Calculated properties

[r2SCAN meta-GGA] (1 0 0) Ga₂Mn surface (P4/mmm): adsorption energy of whole H2O in r2SCAN = -0.29 eV
[r2SCAN meta-GGA] NaScGe2O6 (C2/c), (110) surface: surface energy = 0.87 J/m2
[band alignment in G0W0 (on r2SCAN's bands)] ZrSiO4 (I41/amd), (100) surface: ionisation energy by G0W0 = 9.60 eV, electron affinity by G0W0 at the most stable face = 2.26 eV
[r2SCAN meta-GGA] (3 0 1) Ag₅Pt₄ surface (I4/mmm), slab: large: adsorption energy of O by r2SCAN = 1.24 eV
[r2SCAN meta-GGA] MoGa₂O₆ (P4₂/mnm), fluorine interstitial (Fᵢ) (remark: with one O atom pushed out of its site, may include the filling of a band, with the framework broken): binding energy of one added F atom = -0.41 eV
[r2SCAN+rVV10] (0 1 0) Eu₂Te₅ surface (Cmcm): surface energy = 0.18 J/m2
[r2SCAN+rVV10] Ba2InO3F (P4/nmm): volume = 17.1 Å³/atom
[HSE06 hybrid DFT] AlGaSrSe₄ (P4/nbm): computed band gap = 2.76 eV
[r2SCANh] AuSi31 (Cm): volume = 20.1 Å³/atom
[G0W0@r2SCAN, before the exciton] MgBaO₂ (P3₁21): computed band gap by G0W0, before the exciton = 5.45 eV
[r2SCAN meta-GGA] Cu2ZnSiTe3S (Cm): bulk modulus = 62 GPa
[DFT-LDA] Zr3InN (Cmcm): energy of formation = -1.12 eV/atom
[G0W0@r2SCAN] NaAlH4 (I41/a): computed band gap by G0W0 = 7.45 eV
[r2SCAN meta-GGA] Mg5Au2 (Ibam): shear modulus = 24 GPa, Young's modulus = 65 GPa
[r2SCAN+rVV10] Fe₄YGe₂ (Pnnm): largest atomic moment = 2.69 μB, magnetisation = 1.09 T, size of the spin polarisation at Fermi level = 14 %, lead of parallel spins over the best other order = 19 meV per magnetic atom; vs experimental value: ordered moment = 0.63 μB (polycrystal, for Fe, 1.5 K, neutron powder diffraction)
[r2SCAN+rVV10] Y2Cu2Ag (Cmmm): density = 6.83 g/cm³, energy above competing phases = 9 meV/atom, cohesive energy = 4.28 eV/atom, states at Fermi level = 0.66 per eV per atom
[HSE06 hybrid DFT] MgZnGeS4 (I-4): computed least direct gap = 3.53 eV, computed band gap with spin-orbit coupling = 3.50 eV
[RPBE] Pd₅Se₂ (C2/c) (remark: +4.18 eV on another face): adsorption energy of OOH by RPBE = 4.536 eV
[r2SCAN meta-GGA] V15AgC8 (Cm): energy of formation = -0.41 eV/atom
[the study of adsorption in BEEF-vdW (on RPBE's structures)] (1 1 8) GaNi₇As₂ surface (I4/mmm): spread of the adsorption energy of H over BEEF-vdW's ensemble = 0.09 eV, spread of the adsorption energy of S over BEEF-vdW's ensemble = 0.17 eV, spread of the adsorption energy of H less that of S over BEEF-vdW's ensemble = 0.11 eV
[r2SCAN+rVV10] Li2Mn3I8 (R-3m): largest atomic moment = 4.55 μB, magnetisation = 0.00 T, lead of parallel spins over the best other order = -3.9 meV per magnetic atom
[HSEsol] In₈Sc₇MnSe₁₆ (C2/m): net moment = 0.15 μB/atom
[HSE06 hybrid DFT] pavonite (Bi₃AgS₅): computed least direct gap = 1.12 eV; vs experimental value: band gap = 0.6 eV (polycrystal, 295 K, diffuse reflectance absorption edge)
[r2SCAN+U] MnSiF₆ (R3̄) (remark: the magnetic order is undecided): largest atomic moment = 4.30 μB, magnetisation = 0.00 T, lead of parallel spins over the best other order = 0.0 meV per magnetic atom
[r2SCAN+rVV10] BiSc4Te3 (P-6m2), (10-10) surface: surface energy = 0.87 J/m2
[r2SCAN meta-GGA] Be₈FeGe₃Si₄P₁₆ (I4̄) (remark: the magnetic order is undecided): largest atomic moment = 3.21 μB, magnetisation = 0.09 T, size of the spin polarisation at Fermi level = 100 %, lead of parallel spins over the best other order = 13 meV per magnetic atom
[r2SCAN meta-GGA] Ga₂NiSc (Cmcm): elongation of the equilibrium shape = 1.04, flatness of the equilibrium shape = 1.1, share of the equilibrium shape on its main form of face = 35 %, mean surface energy of the equilibrium shape = 1.607 J/m², formation energy of a 5 nm particle = -0.493 eV per atom, sphericity of the equilibrium shape = 0.96
[r2SCAN meta-GGA] La5Pb4 (Pnma), (100) surface: surface energy = 0.83 J/m2
[r2SCAN+rVV10] GaMgY (P6̄2m): volume = 22.3 Å³/atom; vs experimental value: volume = 22.47 Å³/atom (293 K, diffraction)
[r2SCAN meta-GGA] (2 1 1̄) La₂C₃N₆ surface (C2/c): ionization energy = 6.06 eV
[r2SCAN meta-GGA] ScRhO3 (Pnma), (111) surface (remark: may be polar): surface energy = 1.88 J/m2
[r2SCAN meta-GGA] Nb2MoB2 (P4/mbm): energy of formation = -0.72 eV/atom